Measurements on Na3AlTe3 (P21/c) find a volume of 31.50 Å³/atom (diffraction).
Q: What does r²SCAN+rVV10 give for Na3AlTe3 (C2/c)?
A: The mean atomic volume is 32 A^3/atom.

Task: estimate the r2SCAN result for triclinic Sb$_2$O$_3$(OH) (P1, #1).
Answer: formation energy per atom -1.3 eV/atom

Q: What does r2SCAN give for antiferroelectric orthorhombic sodium metaniobate (Pbcm, #57)?
A: The magnetization M is 0.0 μB per atom.

Q: What does PBE give for the (10$\bar{1}$0) surface plane of hexagonal Th$_5$Sn$_4$ (P6$_3$/mcm, #193)?
A: The surface energy is 1.0 J/m2.

Task: estimate the r2SCAN result for orthorhombic Ho$_2$Ni$_2$Pb (Cmmm, #65) (remark: 4f moments left out).
Answer: magnetization M 0.0 μB per atom

Q: What does r²SCAN+rVV10 give for triclinic BaSeS (P$\bar{1}$, #2)?
A: The mean atomic volume is 31 A^3/atom.

Task: estimate the HSE06 result for tetragonal sodium lutetium tetrafluoride (P4/mmm, #123).
Answer: calculated band-gap energy 8.9 eV

Q: What does r²SCAN+rVV10 give for orthorhombic indium oxide bromide (Pmmn, #59)?
A: The magnetization M is 0.0 μB per atom.

Task: estimate the HSE06 result for tetragonal PbSnF$_8$ (I$\bar{4}$m2, #119).
Answer: calculated band-gap energy 4.1 eV

Task: estimate the PBE result for the (001) surface plane of tetragonal KZrRh$_5$As$_2$ (P4/mmm, #123).
Answer: electron work function 1.6 eV

Task: estimate the r2SCAN result for monoclinic CrTi$_6$S$_8$ (Pm, #6) (remark: the magnetic order is undecided).
Answer: magnetization M 0.0 μB per atom

Q: What does r2SCAN give for CuAlTe2 (I-42d)?
A: The magnetization M is 0.0 μB per atom.

Q: What does PBE give for the C_B(0,0) C_B(1,0) C_B(1,1) C_N(0,-1) C_N(0,0) C_N(1,1) O_N(2,1) Be_B(1,-1) defect complex in hBN under (+3, −1)% strain?
A: The photon energy of the ZPL is 2.120 eV, the electron–phonon coupling strength (Huang–Rhys factor S) is 0.875, the Stark dipole moment is 2.96 D and the triplet level above the ground state is 1.96 eV.

Task: estimate the r2SCAN result for rhombohedral sodium hexafluoroniobate(V) (R$\bar{3}$, #148).
Answer: mean atomic volume 18 A^3/atom

Task: estimate the PBEsol with ACBN0's U's result for monoclinic Ba$_2$Ag$_2$O$_3$ (C2/m, #12).
Answer: mean Hubbard parameter U for the p states of the most electronegative anion (ACBN0) 4.6 eV

Q: What does PBE give for tetragonal BaYPb (P4/nmm, #129)?
A: The magnetization M is 0.0 μB per atom.